First-principles data

We ran LDA on the (100) surface plane of HgZn₂S₃ (Imm2, no. 44) (t_film = 3.9 Å) and found that its ionization energy is 6.17 eV.

When the (110) surface plane of cubic potassium cesium antimonide (t_film = 6.0 Å) is calculated with HSEsol, the ionization energy is 2.12 eV. In experiments on CsK2Sb (Fm-3m), the ionisation energy is 1.9 eV (film, photoemission threshold).

We ran r2SCAN on the (001) surface plane of CdSe (cadmium(II) selenide) (P4₂/mnm, no. 136) (t_film = 4.3 Å) and found that its ionization energy is 6.24 eV. As measured, CdSe (P63mc) has an ionisation energy of 6.65 eV.

When the (0001) surface plane of Sn (elemental tin) (P6₃/mmc, no. 194) (slab thickness 3.8 Å, H-passivated) is calculated with r2SCAN, the ionization energy is 5.06 eV.

When the (010) surface of BaMnF4 (Cmc21) (22.6 Å film) is calculated with r2SCAN (remark: not the ground state), the ionization energy is 4.37 eV.

When the (001) surface of Bi3GaO6 (P21/c) (8.1 Å film) is calculated with r2SCAN, the ionization energy is 5.47 eV.

We ran optPBE-vdW on neutral antisite silicon on the selenium sublattice in a sheet of Si₂Se (supercell of 24 atoms) and found that its ionization energy is 5.08 eV.

We ran PBEsol on the (100) surface plane of Na₂CN₂ (sodium cyanamide) (C2/m, no. 12) (t_film = 14.2 Å) and found that its ionization energy is 4.14 eV.

When the (10-11) surface plane of AgAsO₃ (R-3, no. 148) (t_film = 12.4 Å) is calculated with LDA, the ionization energy is 6.73 eV.

We ran HSEsol on the (010) surface plane of SrNi₂ZnF₈ (Cmmm, no. 65) (t_film = 10.5 Å) and found that its ionization energy is 8.13 eV.

When the (100) surface of Rb2VCl3F (Immm) (8.4 Å film) is calculated with HSE06 (remark: not the ground state), the ionization energy is 4.03 eV.

We ran HSE03 on the (11-20) surface of MgCd4Se2Te3 (R3m) (4.5 Å film) and found that its ionization energy is 6.05 eV.

When a sheet of MgSb2F8 (C2/m) (2 layers) is calculated with HSE06+D3, the ionization energy is 7.57 eV.

We ran LDA on the (311) surface of CaF2 (Fm-3m) (9.8 Å film) and found that its ionization energy is 7.77 eV. In experiments on CaF2 (Fm-3m), the ionisation energy is 11.96 eV (printed as work function, counted from valence band top).

We ran TASK on the (100) surface plane of Hg₃STe₂ (I-4m2, no. 119) (t_film = 6.7 Å) and found that its ionization energy is 5.11 eV.

We ran r2SCAN on the (100) surface plane of ScIn₃AlN₅ (Imm2, no. 44) (t_film = 6.9 Å) and found that its ionization energy is 5.03 eV.

We ran HSE12s on the (111) surface plane of Ca₂RuH₆ (Fm-3m, no. 225) (t_film = 16.4 Å) and found that its ionization energy is 4.90 eV.

We ran rVV10 on a two-dimensional structure of BiSbSeTe₂ (R-3m, no. 166) (number of layers: 2) and found that its ionization energy is 5.22 eV.

When the (001) surface plane of KTlCl₄ (I4₁/a, no. 88) (t_film = 11.3 Å) is calculated with PBEsol+D3(BJ), the ionization energy is 7.51 eV.

When the (001) surface of YRuO3 (Pnma) (10.2 Å film) is calculated with HSE06 (remark: doubtful: a missing or small moment may come from starting with too little spin, or none), the ionization energy is 4.47 eV.

We ran LDA on the (11-20) surface plane of CaLaPTe (R3m, no. 160) (t_film = 15.1 Å) and found that its ionization energy is 4.11 eV.

When the (010) surface plane of RbTlAu₂I₄ (I222, no. 23) (t_film = 8.5 Å) is calculated with HSE06, the ionization energy is 6.25 eV.

We ran HISS on the (010) surface of CuCd2InSe4 (Cm) (8.4 Å film) and found that its ionization energy is 6.09 eV.

We ran r2SCAN on the (100) surface plane of SrCaHgAs₂ (Cmc2₁, no. 36) (t_film = 8.7 Å) and found that its ionization energy is 4.06 eV.